Simulation summary

| compound | space group | system | experimental value | method | remark | result |
|---|---|---|---|---|---|---|
| rocksalt VN | - | - | VN (Fm-3m): bulk modulus 268 GPa (single crystal, film, Voigt-Reuss-Hill average of measured single-crystal elastic constants) | GGA-PBEsol | - | compression modulus 347 GPa |
| YLuAl₂O₆ | P3̄m1 | -1% biaxial strain parallel to (0001) | - | GGA-PBE | - | lattice parameter along the a axis 3.384 Å; c-axis lattice parameter 11.60 Å; density ρ 5.973 g cm⁻³; nearest-neighbor distance averaged over all atoms 1.939 Å; minimum first-shell coordination distance d_min of O 1.837 Å; longest center-to-vertex distance in the O coordination polyhedron 1.954 Å |
| YZnSn | Imma | - | - | GGA-PBE | - | density ρ 6.680 g cm⁻³; nearest-neighbor distance averaged over all atoms 2.976 Å; lattice parameter along the a axis 5.513 Å; lattice parameter b 6.055 Å; c-axis lattice parameter 8.132 Å; Sn-site bond length averaged over the 12 nearest neighbours 3.138 Å |
| O'3-NaNiO₂ | - | - | - | HSE | - | calculated E_gap 1.87 eV |
| LiIn | Fd-3m | - | - | LAK | doubtful | mean density of states in a window of roughly ±0.2 eV centred on EF 0.128 states/eV per atom |
| Cd₂HgS₃ | P3m1 | - | - | PET-MAD-S 1.6 (machine-learned potential) | - | Hill-averaged shear modulus GH 13.40 GPa; modulus of elasticity (Hill average) 37.35 GPa; c11 82.55 GPa; c12 49.97 GPa; c13 43.84 GPa; c33 85.91 GPa |
| GeTiCSn | P3m1 | - | - | GGA-PBEsol | - | enthalpy of formation 0.48 eV/atom |
| TiMo₂ReS₈ | P6̄m2 | - | - | rev-vdW-DF2 | - | volume 18.1 Å³ per atom |